{"formula": "YAg", "sg": "No. 221", "experimental value": "volume = 23.70 Å³/atom (diffraction)", "xc": "revPBE", "atomic volume [Å^3/atom]": 24.8}
{"formula": "yttrium aluminum garnet (Y3Al5O12)", "xc": "RPBE", "remark": "the highest polar mode's", "TO phonon wavenumber at the Brillouin zone centre [cm-1]": 739}
{"formula": "sperrylite (PtAs2)", "experimental value": "a = 5.968 Å (pyrite, 298 K, X-ray diffraction)", "xc": "revTPSS", "lattice constant a [Å]": 5.987}
{"formula": "Fe2P-type Pt2Ge", "experimental value": "a = 6.67, c = 3.52 Å (C22)", "xc": "GGA-PBEsol", "lattice constant a [Å]": 6.751, "cell length c [Å]": 3.471}
{"formula": "thortveitite-type Mn2P2O7", "xc": "r2SCAN+D3", "remark": "D3 may have made this false", "calculated minimum direct band gap [eV]": 3.56}
{"formula": "1T-TiSe2", "sg": "P-3m1", "experimental value": "a = 3.54, c = 5.99 Å (CdI2 type (C6))", "xc": "LDA", "lattice constant a [Å]": 3.439, "cell length c [Å]": 5.798}
{"formula": "B2 RuGa", "sg": "Pm-3m", "experimental value": "volume = 13.64 Å³/atom (diffraction)", "xc": "HSE", "atomic volume [Å^3/atom]": 13.4}
{"formula": "K2O2", "sg": "No. 64", "experimental value": "formation enthalpy = -494.1 kJ/mol (298.15 K)", "xc": "vdW-DF3-opt2", "enthalpy of formation [eV/atom]": -1.24}
{"formula": "SrCu2O2", "sg": "No. 141", "xc": "r2SCAN+D3", "atomic volume [Å^3/atom]": 14.3}
{"formula": "Heusler Co2MnSn", "experimental value": "formation enthalpy = -62.41 kJ/mol (powder, 298 K, high-temperature direct synthesis calorimetry)", "xc": "r2SCAN+rVV10, corrected for spin-orbit coupling", "enthalpy of formation [eV/atom]": -0.16}
{"formula": "Rb2ZrF6", "sg": "No. 164", "experimental value": "volume = 17.60 Å³/atom (diffraction)", "xc": "B3LYP", "atomic volume [Å^3/atom]": 18.6}
{"formula": "CoPS3", "sg": "No. 12", "xc": "AM05", "remark": "it relaxed far from the starting structure", "total magnetic moment per atom [μB/atom]": 0.00}
{"formula": "BaMnO3", "sg": "P63mc", "xc": "HSE06+D3", "remark": "in its own antiferromagnetic order", "total magnetic moment per atom [μB/atom]": 0.00}
{"formula": "h-LuMnO3", "sg": "No. 185", "experimental value": "a = 6.032, c = 11.358 Å (hexagonal, powder, XRD Rietveld refinement)", "xc": "vdW-DF-cx", "lattice constant a [Å]": 5.968, "cell length c [Å]": 11.414}
{"formula": "Ta4AlC3 MAX phase", "experimental value": "volume = 12.64 Å³/atom (293 K, diffraction)", "xc": "r2SCAN+D4", "atomic volume [Å^3/atom]": 12.7}
{"formula": "RbTiO(PO4)", "sg": "Pna21", "experimental value": "optical gap = 3.22 eV (along c, polarized transmission)", "xc": "HSE", "calculated VBM–CBM gap [eV]": 4.92}